tetragonal N2Sr2Zn (I4/mmm, No. 139) by GGA-PBEsol → volume per atom 18.6 Å³ per atom [experiment: volume 19.24 Å³/atom (diffraction)]
tetragonal ordered Sr0.5Ca0.5NbO3 (I-42m, No. 121) by GGA-PBEsol → ΔH_f -2.94 eV per atom
cubic Tl2SnCl6 (thallium hexachlorostannate) (Fm-3m, No. 225), -1.2% biaxial strain in the (001) plane by MACE-MPA-0 (machine-learned potential) → ΔE vs. the undeformed cell 0.411 meV per atom, ⟨σ_∥⟩ (tension positive) -0.196 GPa
hexagonal cadmium monosulfide by PBE+D3(BJ) → bulk modulus K 60 GPa [experiment: bulk modulus 62 GPa (wurtzite, 298 K)]
tetragonal GeHf2 (I4/mcm, No. 140), +1% biaxial strain in the (001) plane by MACE-MPA-0 (machine-learned potential) → volume per atom 19.6 Å³ per atom
monoclinic BaBi2MgSb2 (Cm, No. 8) by r²SCAN+D3(BJ) → calculated energy gap 0.00 eV
SnSiO4 (I41md), +2.4% biaxial strain in the (001) plane by r²SCAN+rVV10 → conduction-band effective mass 0.29 mₑ
orthorhombic ordered Sr0.5Ca1.5ZnP2 (Amm2, No. 38) by PBE0@PBE → calculated direct gap E_g,dir 1.883 eV
orthorhombic BiPd (Cmc21, No. 36), +1% biaxial strain in the (001) plane by WC → electronic density of states near the Fermi level (within about 0.4 eV) 0.475 states/eV per atom
orthorhombic GaTh (Pnma, No. 62), +1.5% uniaxial strain along [001] by PET-MAD-S 1.6 (machine-learned potential) → volume per atom 25.0 Å³ per atom [experiment: unstrained GaTh (Pnma): volume 25.58 Å³/atom (diffraction)]
CrBr3, sheet by HSE → VBM depth below vacuum 7.63 eV
trigonal ordered WS1.5Se0.5 (P3m1, No. 156) by MACE-MPA-0+D3(BJ) (machine-learned potential) → volume per atom 18.5 Å³ per atom
TiWGe (P-62m), +1% biaxial strain in the (11-20) plane by GGA-PBEsol → electronic density of states near the Fermi level (within about 0.2 eV) 0.889 states/eV per atom, ΔE vs. the undeformed cell 2.005 meV per atom, ⟨σ_∥⟩ (tension positive) 2.275 GPa
cubic BiCs2F6Na (Fm-3m, No. 225) by CHGNet 0.3.0 (machine-learned potential) → bulk modulus K 24 GPa
monoclinic Nb2RuSi4Zr (Pm, No. 6) by PET-OMAD-S (machine-learned potential) → volume per atom 15.1 Å³ per atom
TaPV2O10 (P4) by SevenNet-l3i5 (machine-learned potential) → bulk modulus K 27 GPa
monoclinic ordered Si0.5Ge0.5 (Cm, No. 8), -0.8% uniaxial strain along [010] by GGA-PBE → volume per atom 22.0 Å³ per atom
layered lithium niobite by DFT-LDA → average ε_∞ 8.609, direction-averaged n(0) 2.934
tetragonal ZrSiSe (zirconium silicon selenide) (P4/nmm, No. 129), on the lattice of ZrSiTe by MACE-MPA-0+D3(BJ) (machine-learned potential) → G_H 36.86 GPa, E_Hill 84.37 GPa, C11 181.7 GPa, C12 29.61 GPa, C13 37.26 GPa, C33 19.59 GPa
rhombohedral ordered AgTa0.5Nb0.5O3 (R-3, No. 148) by SevenNet-l3i5 (machine-learned potential) → volume per atom 12.6 Å³ per atom
beta-cobalt metal by WC → volume per atom 10.5 Å³ per atom [experiment: volume 11.13 Å³/atom (291 K, diffraction)]
trigonal Bi3Se2Te (P-3m1, No. 164) by PET-OMat-S+D3(BJ) (machine-learned potential) (remark: without LO-TO splitting) → top zone-centre optical mode 159 cm-1
monoclinic ordered Ge0.25Si0.75O2 (C2/m, No. 12), +1% biaxial strain in the (001) plane by GGA-PBEsol → longest O bond length in the first coordination shell 1.902 Å, lattice strain Δd/d_0 of the (001) planes -0.943 %
trigonal ordered Hf0.75Zr0.25S2 (P-3m1, No. 164) by r²SCAN+rVV10 → volume per atom 22.5 Å³ per atom
zinc blende gallium mononitride (F-43m, No. 216), +2.4% biaxial strain in the (110) plane by GGA-PBEsol → ΔE vs. the undeformed cell 15.90 meV per atom, ⟨σ_∥⟩ (tension positive) 9.201 GPa
cubic MnZn3 (Pm-3m, No. 221) by GGA-PBEsol (remark: not the ground state) → theoretical density 8.018 g/cm³, average nearest-neighbor distance 2.639 Å, cell length a 3.732 Å, average distance from the Zn site to its 12 nearest neighbors 2.639 Å [experiment: a = 3.86 Å (diffraction)]
tetragonal LaCuOS (lanthanum copper oxysulfide) (P4/nmm, No. 129), +3% uniaxial strain along [110] by GGA-PBEsol → ΔE vs. the undeformed cell 5.126 meV per atom, uniaxial stress (tension positive) 3.388 GPa
tetragonal ordered CdSe0.25Te0.75 (P-4m2, No. 115) by GGA-PBE → ΔH_f -0.49 eV per atom
elemental bismuth-IV (Cmce, No. 64), +3.6% shear strain between [010] and [100] by GGA-PBE (remark: doubtful: the k-mesh, or the interpolation on it, may be too coarse) → electronic density of states near the Fermi level (within about 0.2 eV) 0.552 states/eV per atom
Si2GeSn (P3m1) by GFN1-xTB (tight binding) → softest optical mode frequency at q = 0 (negative if unstable) 35.84 cm-1
trigonal C8HfSi7 (P3m1, No. 156) by GGA-PBE → calculated energy gap 1.01 eV
orthorhombic O4TiW (Cmmm, No. 65), -1% biaxial strain in the (010) plane by r²SCAN (remark: doubtful: it includes the strain energy of another functional's geometry) → ΔE vs. the undeformed cell -1.750 meV per atom